First-principles data

We ran LDA on MgIn2Se2S2 in No. 5 and found that its cell volume per atom is 25.1 Å³/atom.

We ran PBEsol on Y2LuZn6Al6 in No. 69 and found that its cell volume per atom is 17.7 Å³/atom.

We ran PBEsol on Ni5In3 in Cmmm (-0.8% biaxial strain in the (010) plane) and found that its cell volume per atom is 13.6 Å³/atom.

When Mg2Cd5Te7 in No. 160 (+0.75% biaxial strain in the (0001) plane) is calculated with PET-MAD-S 1.6 (machine-learned potential), the cell volume per atom is 35.0 Å³/atom.

When NbRh2Zn in No. 225 is calculated with PBEsol, the cell volume per atom is 14.4 Å³/atom.

We ran N12 on GaAl2N2As in No. 156 (-0.75% biaxial strain in the (10-10) plane) and found that its cell volume per atom is 13.3 Å³/atom.

When MgZn2S3 in No. 119 is calculated with SevenNet-l3i5 (machine-learned potential), the cell volume per atom is 21.2 Å³/atom.

When In5Ga3Bi8 in C2/m is calculated with HSE06, the cell volume per atom is 28.8 Å³/atom.

When CaTiSiGeO7 in No. 1 is calculated with PBEsol, the cell volume per atom is 12.0 Å³/atom.

When rorisite (CaFCl) in No. 129 (+2.4% biaxial strain in the (001) plane) is calculated with PET-OMAD-S (machine-learned potential), the cell volume per atom is 17.0 Å³/atom. When unstrained CaFCl (P4/nmm) is measured, the volume is 17.23 Å³/atom (diffraction).

When TiCuB in No. 164 (-1.5% biaxial strain in the (0001) plane) is calculated with PET-MAD-S 1.6 (machine-learned potential), the cell volume per atom is 11.3 Å³/atom.

When Hf2NiSi2 in No. 12 (+2.4% biaxial strain in the (001) plane) is calculated with HSE12s, the cell volume per atom is 15.9 Å³/atom.

When Rh2Cu4Al9 in No. 164 is calculated with SevenNet-0 (machine-learned potential), the cell volume per atom is 15.2 Å³/atom.

When BaPd2Si2 in No. 129 is calculated with MACE-MPA-0 (machine-learned potential), the cell volume per atom is 21.3 Å³/atom.

We ran rev-vdW-DF2 on Sn5SSe5Te4 in No. 156 (-2% biaxial strain in the (0001) plane) and found that its cell volume per atom is 27.5 Å³/atom.

When Ni12AlP3 in No. 123 is calculated with MACE-MPA-0 (machine-learned potential), the cell volume per atom is 10.9 Å³/atom.

We ran rVV10 on CoPt5Zn4 in No. 123 and found that its cell volume per atom is 14.7 Å³/atom.

We ran rVV10 on SnWS2Se2 in C2/m and found that its cell volume per atom is 24.0 Å³/atom.

We ran LDA on IrGe in F-43m and found that its cell volume per atom is 19.9 Å³/atom. When IrGe (Pnma) is measured, the volume is 15.37 Å³/atom (diffraction).

We ran PBEsol on MgPd5In2 in No. 139 and found that its cell volume per atom is 16.1 Å³/atom.

When Co3CuNi4 in No. 10 is calculated with EAM (force field), the cell volume per atom is 11.1 Å³/atom.

We ran PBEsol on Ca2In3Cu2 in No. 12 and found that its cell volume per atom is 21.7 Å³/atom.

When C8H8O2Te2 in No. 2 is calculated with rVV10, the cell volume per atom is 11.5 Å³/atom.

We ran MACE-MPA-0 (machine-learned potential) on MnRuRhGa in No. 160 (at 3 GPa) and found that its cell volume per atom is 13.6 Å³/atom.